Simulation summary

| Compound | Space group | System | Theory | Remark | Result | observed |
|---|---|---|---|---|---|---|
| γ-InSe | R3m | - | PBEsol | - | calculated largest energy gap near the Fermi level 0.262 eV; calculated energy separation between the highest filled and lowest empty states 0.262 eV | band gap = 1.26 eV (γ, single crystal, 300 K, direct) |
| HfGe3Si2N8 | R3m | neutral nitrogen vacancy (next to 3 Ge and 1 Si), 28-atom cell | r2SCAN+SOC | - | calculated largest energy gap near the Fermi level 0.686 eV; calculated energy separation between the highest filled and lowest empty states 0.000 eV | - |
| MgCd2Te3 | P3m1 | tellurium-site bismuth (site 3 of 6), 1 in 18 | HSEsol | - | calculated largest energy gap near the Fermi level 1.144 eV; calculated energy separation between the highest filled and lowest empty states 0.000 eV | - |
| K2CuP | Cmcm | - | optPBE-vdW | - | calculated largest energy gap near the Fermi level 1.207 eV; calculated energy separation between the highest filled and lowest empty states 1.207 eV | - |
| K3Ni2F7 | I4/mmm | fluorine-site selenium (site 3 of 3), 1 in 14 | PBEsol | not the ground state; doubtful | calculated largest energy gap near the Fermi level 0.203 eV | - |
| Ag2CdZn3Ga2S8 | P1 | Au substituting for Zn (site 3 of 3), 1 in 6 | HSE06 | doubtful: the cells may be in different spin or electronic states, so their differences needn't come from the stated change | calculated largest energy gap near the Fermi level 1.991 eV; calculated energy separation between the highest filled and lowest empty states 0.000 eV | - |
| AcFI2 | - | iodine-site tellurium in a sheet, 1 in 18 | HSE06 | doubtful: differences from other cells or methods may come from unequal k-meshes, smearings or other settings | calculated largest energy gap near the Fermi level 2.512 eV | - |
| BeAg2SiS4 | I-4 | - | HISS | - | calculated largest energy gap near the Fermi level 3.999 eV; calculated energy separation between the highest filled and lowest empty states 3.999 eV | - |
| tetragonal BaTiO3 | - | oxygen-site sulfur (next to 1 Ti), 8.33% S | GW (G₀W₀@r2SCAN) | - | calculated largest energy gap near the Fermi level 3.187 eV; calculated energy separation between the highest filled and lowest empty states 3.187 eV | BaTiO3 (P4mm): band gap = 3.3 eV (n-type) |
| CsAgCdTe2 | I-4m2 | - | mBEEF | - | calculated largest energy gap near the Fermi level 1.406 eV; calculated energy separation between the highest filled and lowest empty states 1.406 eV | - |
| tetradymite-type Bi2Se2Te | - | tellurium-site germanium, 1 in 7 | vdW-DF3-opt1 | - | calculated largest energy gap near the Fermi level 0.579 eV; calculated energy separation between the highest filled and lowest empty states 0.000 eV | undoped Bi2Se2Te (alloy, R-3m): band gap = 0.25 eV (ARPES at 10-80 K) |
| ordered Cd0.75Hg0.25S | Pm | - | r2SCANh+SOC | - | calculated largest energy gap near the Fermi level 1.655 eV; calculated energy separation between the highest filled and lowest empty states 1.655 eV | - |